Ru on amorphous HfSiO4 was studied in r2SCAN with HSE06 band edges (remark: a learned potential made the glass; doubtful), where its hole barrier equals 4.15 eV.

Within r2SCAN+rVV10, P-4m2 CdZnTe2(001) [zincblende (100)] on I-42d ZnSnSb2(100), fit 3 is found to have a shortest distance across of 2.56 Å.

Within r2SCAN+rVV10, the tetragonal BaTe$_{2}$(101)/monoclinic Ba$_{2}$ZnO$_{3}$(001) interface is found to have a work of separation of 0.81 J/m², a shortest distance across of 2.13 Å and an interface dipole of 1.46 eV.

the hexagonal AlN(10-10)/cubic CaTe(100) interface was studied in r2SCAN+rVV10, where its work of separation equals 0.75 J/m², its shortest distance across equals 2.47 Å and its interface dipole equals 0.47 eV.

Within r2SCAN+rVV10, the orthorhombic Sb$_{2}$Se$_{3}$(100)/triclinic Nb$_{2}$Se$_{9}$(001) interface is found to have a work of separation of 0.21 J/m², a shortest distance across of 3.24 Å and an interface dipole of -0.32 eV.

Within r2SCAN, LaPt5 on ZnO(10-10) is found to have an interface energy of 0.57 J/m².

a film of ScSi on Si(111), with Ba segregated at the interface was studied in r2SCAN with HSE06 band edges (remark: this method failed its lab check), where its electron barrier equals 0.53 eV and its hole barrier equals 0.59 eV.

Within r2SCAN+rVV10, Fm-3m ThSe(100) on Fm-3m La(100) is found to have a work of separation of 1.23 J/m², a shortest distance across of 2.95 Å and a contact potential of -0.10 eV.

Within r2SCAN+rVV10, the β-Ta$_{2}$N(11-2-1)/chalcopyrite AgAlTe$_{2}$(110) interface is found to have a shortest distance across of 2.66 Å and an interface dipole of 0.13 eV.

Within r2SCAN, In in place of Ge at the interface of NiGe(101) on Ge(111) (0.9×10¹⁴ per cm²) (remark: the Fermi level reaches a band edge; an idealized interface; this method failed its lab check) is found to have a shift of the electron barrier (doped less clean) of 0.04 eV.

a Ni$_{3}$Hf electrode on Al$_{2}$O$_{3}$ was studied in r2SCAN (remark: a learned potential made the glass; this method failed a lab check: effective work function on HfO₂), where its effective work function equals 3.923 eV.

GaN with an Al$_{0.9}$La$_{0.1}$O$_{1.5}$ overlayer was studied in r2SCAN with hybrid band edges (remark: a learned potential made the glass; this method failed a lab check: barrier for electrons), where its electron barrier equals 2.565 eV.

Within r2SCAN, Si with a Ti$_{0.6}$Al$_{0.4}$O$_{1.8}$ overlayer (remark: a learned potential made the glass; this method failed its lab check) is found to have an insulator density of 3.137 g/cm³ and an insulator's optical permittivity of 3.793.

a film of Pb on ZnS(110) was studied in r2SCAN with HSE06 band edges (remark: this method failed a lab check: a barrier's change between two contacts on one III–V crystal; this method failed a lab check: a barrier's change between two nitrides or other such compounds on Si or Ge), where its electron barrier equals 1.50 eV and its hole barrier equals 1.85 eV.

Within r2SCAN+rVV10, the cubic BN(110)/cubic BP(110) interface is found to have a work of separation of 1.22 J/m², a shortest distance across of 1.56 Å and an interface dipole of -0.24 eV.

Pm-3m ScPt3(100) on Pa-3 PdAs2(100) was studied in r2SCAN+rVV10, where its work of separation equals 2.66 J/m², its shortest distance across equals 2.36 Å and its contact potential equals -0.52 eV.

the ZrTe$_{2}$–single-layer BiOI interface was studied in r2SCAN+rVV10 with HSE06 band edges (remark: this method failed a lab check: a barrier's change between two contacts, against spectra), where its hole barrier equals 1.865 eV.

a film of TiCu$_{2}$Al on BAs(110) was studied in r2SCAN with HSE06 band edges (remark: this method failed its lab check), where its electron barrier equals 1.45 eV and its hole barrier equals 0.31 eV.

I4/mmm TiAl3(112) on I-42d CuAlS2(110) was studied in r2SCAN+rVV10 (remark: this method failed a lab check: work of separation), where its work of separation equals 1.40 J/m².

Cd$_{0.375}$Mg$_{0.625}$Se/GaAs$_{0.125}$P$_{0.0625}$Sb$_{0.8125}$, coherently strained to (110)-oriented Cd$_{0.375}$Mg$_{0.625}$Se was studied in HSE06+SOC (remark: this method failed a lab check: barrier for electrons), where its electron barrier from the first layer into the second equals 0.025 eV.

a film of PtIn$_{2}$ on BeTe(001) was studied in r2SCAN with HSE06 band edges (remark: this method failed its lab check), where its electron barrier equals 1.82 eV and its hole barrier equals 0.59 eV.

cadmium germanium diarsenide (space group I-42d, #122) was studied in dielectric-dependent hybrid r2SCAN, where its calculated band gap with spin-orbit coupling equals 0.48 eV. Experimentally, CdGeAs2 (I-42d) has a band gap of 0.53 eV.

the tetragonal AlGaAs$_{2}$(112) [zincblende (110)]/hexagonal WS$_{2}$(0001) heterojunction was studied in r2SCAN+rVV10 with HSE06 band edges, where its valence offset (film less substrate) equals 0.03 eV and its conduction offset (film less substrate) equals 0.27 eV.

a film of IrGa on Ge(111) was studied in r2SCAN, where its interface energy equals 0.54 J/m².

La(001) bonded to Ti-terminated 211 MAX-type Ti$_{2}$SnC(0001) was studied in r2SCAN+rVV10, where its spacing equals 2.88 Å.

Within r2SCAN+rVV10 with HSE06 band edges, the TiSi$_{2}$(010) [Fddd]/tetragonal ZrO$_{2}$(001) interface (remark: this method failed a lab check: a barrier's change between two metals on one substrate) is found to have an electron barrier of 0.92 eV and a hole barrier of 4.78 eV.

Within r2SCAN+rVV10 with HSE06 band edges, Sb(0001) bonded to β-YF3-type YF$_{3}$(111) is found to have an electron barrier of 4.58 eV.

the monoclinic Nb$_{2}$Se$_{3}$(10-1)/cubic Cu$_{3}$NbSe$_{4}$(110) interface was studied in r2SCAN+rVV10 (remark: this method failed a lab check: work of separation), where its work of separation equals 0.46 J/m².

LaSc$_{0.25}$In$_{0.75}$O$_{3}$/Ba$_{0.5}$Sr$_{0.5}$HfO$_{3}$, coherently strained to (001)-oriented Ba$_{0.5}$Sr$_{0.5}$HfO$_{3}$ was studied in a dielectric-dependent hybrid+SOC (remark: this method failed a lab check: barrier for electrons), where its electron barrier from the first layer into the second equals 0.104 eV.

Within r2SCAN+rVV10 with dielectric-dependent hybrid r2SCAN band edges, the cubic CdS(100)/chalcopyrite MgGeP$_{2}$(001) heterojunction (remark: not checked against measurements) is found to have a valence offset (film less substrate) of -0.72 eV and a conduction offset (film less substrate) of -0.38 eV.

the fcc Rh(110)/hexagonal WC(10-10) interface was studied in r2SCAN+rVV10, where its work of separation equals 4.67 J/m², its shortest distance across equals 1.95 Å and its contact potential equals -0.80 eV.

the HfO$_{2}$(011) [Pbca]/α-Al(111) interface was studied in r2SCAN+rVV10 (remark: an idealized interface; this method failed its lab check), where its inverse interface capacitance with frozen ions equals 0.6 m²/F and its added equivalent oxide thickness with frozen ions equals 0.2 Å.